Q: What does PET-OMat-S (machine-learned potential) give for BaTiSi3O9 [P-6c2] (-0.5% biaxial strain in the (10-10) plane)?
A: The volume is 13.8 Å³/atom.
Measurements on unstrained BaTiSi3O9 (P-6c2) find a volume of 13.31 Å³/atom (diffraction).

Task: estimate the revTPSS result for cubic GaAlO$_{3}$ [No. 221].
Answer: density of states within about 0.2 eV of the Fermi level 0.424 states/eV per atom